First-principles data

Calculations on Zn2Si2PAs3 (C2) (+3% biaxial strain in the (001) plane) with HSE06 hybrid DFT yield a calculated bandgap energy of 1.62 eV.
With r2SCAN+rVV10, we obtain for Sc₂N (No. 166) (remark: doubtful: it includes the strain energy of another functional's geometry) an energy relative to the P63mc phase of 4.77 meV atom⁻¹.
With r2SCAN meta-GGA, we obtain for ordered Ga₀.₆Al₀.₄P₀.₈Sb₀.₂ (No. 160) a hole eff. mass (directional harmonic avg.) of 0.222 m_e.
Calculations on Ag3VTe4 (P-43m) (+2% biaxial strain in the (110) plane, other dimensions held) with HISS yield a calculated Eg (direct) of 1.599 eV, a total energy per atom referenced to zero strain of 3.340 meV atom⁻¹ and a mean biaxial stress (tension positive) of 0.745 GPa.
With HSE06 hybrid DFT, we obtain for Y6AlGaN2 (Fm-3m) (+4.5% shear strain between [110] and [001]) a mean density of states in a window of roughly ±0.2 eV centred on EF of 0.343 states/eV per atom, a total energy per atom referenced to zero strain of 9.552 meV atom⁻¹ and a shear component of the stress tensor of 3.170 GPa.
With HSE06 hybrid DFT, we obtain for NiRhNb₆ (No. 200) a calculated bandgap energy of 0.00 eV.
Calculations on D022 tantalum trialuminide (No. 139) with EAM (force field) yield an atomic volume of 16.8 Å3/atom. As measured, it has a volume of 15.75 Å³/atom (293 K, diffraction).
With r2SCAN+rVV10, we obtain for La2MnFeO6 (R-3) a net magnetization of 0.70 μB per atom.
Calculations on Cu₃Ti (No. 221) with HSE06 hybrid DFT yield a mean density of states in a window of roughly ±0.4 eV centred on EF of 0.686 states/eV per atom, a spin polarization around the Fermi energy of 38.91 % and a largest local spin magnetic moment μ_spin of 1.382 μB.
With BLYP, we obtain for PbGe4SiN8 (R3m) (remark: doubtful: it includes the strain energy of another functional's geometry) a ΔHf of 0.49 eV per atom.
Calculations on thallium(I) nitrate (TlNO₃) (No. 160) with r2SCAN meta-GGA (remark: doubtful: it relaxed to a cell whose proportions differ from the given one's by over 8%) yield a ΔHf of -0.59 eV per atom. In experiments on TlNO3 (orthorhombic, Pnma), the formation enthalpy is -242 kJ/mol, or -0.502 eV/atom (298 K).
With r2SCAN meta-GGA, we obtain for Cu₂Nb₃ (No. 139) (fixed V₃Cu₂ cell) an average distance from each atom to its closest neighbor of 2.487 angstrom and an average distance from the Nb site to its 14 nearest neighbors of 2.739 angstrom.
Calculations on ordered Hg₀.₂Zn₀.₈S (No. 82) (biaxially strained by +1.6% in the (001) plane) with DFT (PBEsol) (remark: without LO-TO splitting) yield a top zone-centre optical mode of 320 cm-1.
With DD-RSH-CAM, we obtain for TiP₂O₆F₂ (No. 164) (biaxially strained by -0.75% in the (0001) plane) a calculated Eg (direct) of 6.815 eV.
Calculations on CuCo₂Ti₃ (No. 123) with DFT-LDA yield a net magnetization of 0.00 μB per atom.
With MS-PBEl, we obtain for Y₅SbBi₄ (No. 71) a ΔHf of -1.04 eV per atom.
With DFT (PBEsol), we obtain for iridium diselenide (IrSe₂) (No. 136) a mean density of states in a window of roughly ±0.2 eV centred on EF of 1.103 states/eV per atom.
With HSE06 hybrid DFT, we obtain for wurtzite GaAs (P63mc) (+2.25% shear strain between [0001] and [11-20]) a calculated bandgap energy of 1.25 eV. As measured, unstrained GaAs (phase not stated) has a band gap of 1.42 eV (crystalline material).
With r2SCAN meta-GGA, we obtain for Y2Pt3AuAl2 (P3m1) (on the lattice of Y2Pt3NiAl2) an average distance from each atom to its closest neighbor of 2.652 angstrom and an average distance from the Au site to its 11 nearest neighbors of 2.869 angstrom.
Calculations on SbRh3 (Pm-3m) with HSE06 hybrid DFT yield an atomic volume of 14.9 Å3/atom.
With PET-OMat-S (machine-learned potential), we obtain for AuRhPt₂Ba₂B₄ (No. 21) an atomic volume of 18.4 Å3/atom.
With DFT (PBEsol), we obtain for Sn₃ZrS₇Se (No. 160) an atomic volume of 23.6 Å3/atom.
With HSE06 hybrid DFT, we obtain for ordered In₀.₅Al₀.₅N (No. 31) a calculated bandgap energy of 2.21 eV. In the lab, In0.5Al0.5N (alloy, wurtzite, P63mc) shows an optical gap of 2.56 eV (film, sputtered on sapphire, degenerate n-type 10^20-10^21 cm-3, Burstein-Moss shifted).
With DFT (PBEsol), we obtain for lutetium pyrosilicate (Lu₂Si₂O₇) (No. 227) a calculated bandgap energy of 5.06 eV. Experiment gives Lu2Si2O7 (C2/m) an optical gap of 7.15 eV (10 K, exciton peak in synchrotron VUV luminescence excitation).
With DFT-LDA, we obtain for ZnFe₂MnN (No. 123) (biaxially strained by -1% in the (110) plane) a net magnetization of 0.82 μB per atom.
With DFT (PBEsol), we obtain for SnPbCaSrO₆ (No. 7) a highest zone-center phonon frequency of the computed cell of 636.2 cm-1 and a ΔE_mix vs. P21/c Sr₂PbSnO₆ and P21/c Ca₂PbSnO₆ of 5.795 meV atom⁻¹.
Calculations on In₃Ba₂Ge (No. 166) with PET-MAD-S 1.6 (machine-learned potential) yield a Hill-averaged shear modulus GH of 21.14 GPa, a Hill-averaged Young's modulus of 53.15 GPa, a C11 of 66.15 GPa, a C12 of 24.83 GPa, a C13 of 22.38 GPa and a C33 of 57.87 GPa.
With DFT-LDA, we obtain for ordered GaSBr₀.₅I₀.₅ (No. 25) an atomic volume of 23.7 Å3/atom.
Calculations on CdMnCl₂ (No. 12) with r2SCAN meta-GGA yield a net magnetization of 0.00 μB per atom.
With PET-OMat-S+D3(BJ) (machine-learned potential), we obtain for Li₃ClI₂ (No. 44) a bulk modulus B of 20 GPa.
Calculations on SiN3Cl (P21/m) with r2SCAN meta-GGA yield a hole eff. mass (directional harmonic avg.) of 1.461 m_e, a Hill-averaged shear modulus GH of 4.84 GPa, a Hill-averaged Young's modulus of 12.12 GPa, a Poisson's ratio (Voigt–Reuss–Hill average) of 0.252 and a polycrystalline longitudinal sound velocity of 2.840 km s⁻¹.
Calculations on LiICl₂ (No. 194) with GAM yield a hole eff. mass (directional harmonic avg.) of 1.066 m_e.